Formula & Space group & Case & Method & Remark & Result & measured \\
\hline
GaBP2 & R3m & +2% biaxial strain in the (0001) plane, other dimensions held & DFT-PBE & - & calculated direct gap E$_{g}$,dir 0.998 eV & - \\
edgarbaileyite (Hg$_{6}$Si$_{2}$O$_{7}$) & - & -1.6% strain applied along the [100] axis & DFT (LDA) & - & hole conductivity effective mass (directional harmonic mean) 0.742 mₑ & - \\
α-cristobalite SiO$_{2}$ & - & - & DFT-PBEsol & - & lattice parameter along the a axis 5.047 Å; c-axis lattice parameter 7.038 Å; theoretical density 2.226 g/cm^3; average nearest-neighbor distance ⟨d$_{NN}$⟩ 1.620 Å; minimum nearest-neighbour distance for Si 1.620 Å & a = 4.97, c = 6.94 Å (low-cristobalite), density = 2.3 g/cm³ (cristobalite, tetragonal) \\
ScNbH2 & Pmmm & +2.4% uniaxial strain along [100] & DFT-PBEsol & - & lowest Γ-point phonon frequency excluding acoustic modes (imaginary reported as negative) 137.0 cm⁻¹ & - \\
fcc La & - & - & DFT-PBEsol & - & C$_{44}$ 22.51 GPa & C44 = 18 GPa (fcc, single crystal, 298 K, metastable fcc phase) \\
GaP & R$\bar{3}$m & at a pressure of 12 GPa & PBEsol+D3 & - & conduction-band effective mass 0.25 mₑ & GaP (zincblende, F-43m) at ambient pressure: electron mass = 0.35 m_e \\
Zr$_{3}$SnS$_{8}$ & - & sheet & WC & - & calculated energy gap 0.00 eV & - \\
BiVS4 & P2/m & +1% biaxial strain in the (100) plane & PBE+D3(BJ) & - & distance from S to its farthest first-shell neighbor 2.405 Å; out-of-plane strain normal to (100) -0.745 % & - \\
KAlF$_{4}$ & I$\bar{4}$m2 & - & r2SCAN+D4 & - & ε$_{∞}$ (isotropic average) 1.770 & - \\
cubic BaTiO3 & Pm-3m & +1.5% shear strain between [110] and [001] & rigid-ion Morse (force field) & without LO-TO splitting & highest Γ-point phonon frequency 651 cm⁻¹ & unstrained BaTiO3 (P4mm): highest zone-centre phonon = 515 cm⁻¹ (single crystal, Raman) \\
ordered Sc$_{0.25}$Al$_{0.25}$Ga$_{0.5}$N & R3m & +1.6% equibiaxial strain in (0001), other strain components zero & DFT-PBE & - & average nearest-neighbor distance ⟨d$_{NN}$⟩ 2.149 Å; smallest first-neighbour distance of aluminum 2.114 Å; distance from Al to its farthest first-shell neighbor 2.122 Å & - \\
Ta$_{2}$W$_{3}$CN$_{4}$ & Cm & - & DFT-PBE & - & calculated energy gap 0.00 eV & - \\
Si2N2O & Imm2 & - & DFT-PBEsol & doubtful & hole conductivity effective mass (directional harmonic mean) 2.382 mₑ & - \\
GeSb2Se4 & R3m & - & DFT (LDA) & - & lowest Γ-point phonon frequency excluding acoustic modes (imaginary reported as negative) 47.27 cm⁻¹ & - \\
TaMo$_{3}$S$_{8}$ & P$\bar{6}$m2 & ε$_{biax}$ = -1.5% in the (0001) plane & DFT (LDA) & - & density of states within about 0.4 eV of the Fermi energy 0.173 states/eV per atom & - \\
Hf$_{5}$FeBi$_{3}$ & P6$_{3}$/mcm & - & DFT-PBE & - & volume per atom 22.0 Å3/atom & - \\
Cs2TaVS6 & Fm-3m & - & DFT (LDA) & doubtful: it includes the strain energy of another functional's geometry & formation energy per atom -1.11 eV per atom & - \\
NaCl-type ScS & - & ε$_{biax}$ = -1% in the (001) plane & DFT-r2SCAN & - & theoretical density 3.664 g/cm^3; average nearest-neighbor distance ⟨d$_{NN}$⟩ 2.583 Å; smallest first-neighbour distance of sulfur 2.583 Å; distance from S to its farthest first-shell neighbor 2.616 Å; out-of-plane strain normal to (001) 0.286 % & unstrained ScS (NaCl type, Fm-3m): density = 3.66 g/cm³ (298 K) \\
Au$_{3}$Cu$_{5}$Sn$_{8}$ & P$\bar{3}$m1 & - & SevenNet-0 (machine-learned potential) & - & formation energy per atom -0.10 eV per atom & - \\
Cd$_{6}$Se$_{5}$Te & P3m1 & - & Stillinger-Weber (force field) & - & incompressibility 51 GPa & - \\
HfZrSeS$_{3}$O$_{2}$ & - & sheet, both in-plane lattice constants changed by +2% & GLLB-SC & - & conduction-band effective mass 0.82 mₑ & - \\
ordered Mg$_{0.1}$Cd$_{0.1}$Zn$_{0.8}$Se & P3m1 & - & DFT-r2SCAN & - & lattice parameter along the a axis 4.047 Å; c-axis lattice parameter 33.38 Å; theoretical density 5.085 g/cm^3; average nearest-neighbor distance ⟨d$_{NN}$⟩ 2.468 Å & - \\
MgSnS$_{2}$ & - & sheet, uniaxially strained by +4% along a shortest lattice vector, transverse dimensions unchanged & DFT-PBE & doubtful & EA 4.82 eV & - \\
YVO4 & I41/amd & - & DFT-PBEsol & - & total (electronic + ionic) dielectric constant 11.5 & static permittivity = 11.03 (polycrystal, microwave TE01δ resonator) \\
SnReSe$_{4}$ & P$\bar{3}$m1 & at a pressure of 2 GPa & rev-vdW-DF2 & - & volume per atom 22.2 Å3/atom & - \\
CuZn & Pm$\bar{3}$m & at the lattice parameters of AuZn & DFT-r2SCAN & without LO-TO splitting & highest Γ-point phonon frequency 110 cm⁻¹ & - \\
VW$_{2}$NbS$_{8}$ & P3m1 & +2.25% equibiaxial strain in (0001), other strain components zero & PBE+D3(BJ) & - & average nearest-neighbor distance ⟨d$_{NN}$⟩ 2.423 Å; smallest first-neighbour distance of vanadium 2.375 Å; distance from V to its farthest first-shell neighbor 2.380 Å & - \\
Ga4PAs3 & P3m1 & at 1.5 GPa & PW91 & - & volume per atom 22.7 Å3/atom & - \\
Ag$_{3}$In & Cmmm & - & DFT (LDA) & doubtful & density of states within about 0.2 eV of the Fermi energy 0.318 states/eV per atom; Fermi velocity averaged over the Fermi surface 10.29 10⁵ m/s & - \\
Li$_{2}$PNbS$_{6}$ & R3 & +2% axial strain along [1$\bar{1}$00] at fixed cross-section & PBE+D3(BJ) & - & conduction-band effective mass 1.39 mₑ & - \\
hexagonal La2O2S & P-3m1 & +2.4% uniaxial strain along [0001], other dimensions held & DFT-PBEsol & - & hole conductivity effective mass (directional harmonic mean) 1.398 mₑ; strain energy per atom 5.288 meV per atom; uniaxial stress σ (positive in tension) 3.822 GPa & - \\
ordered LiGa$_{0.5}$Al$_{0.5}$O$_{2}$ & C222$_{1}$ & ε$_{biax}$ = -1% in the (001) plane & DFT-PBE & - & lattice parameter along the a axis 7.383 Å; unit cell dimension b 7.452 Å; c-axis lattice parameter 6.416 Å; theoretical density 3.285 g/cm^3; average nearest-neighbor distance ⟨d$_{NN}$⟩ 1.831 Å; smallest first-neighbour distance of lithium 1.946 Å & - \\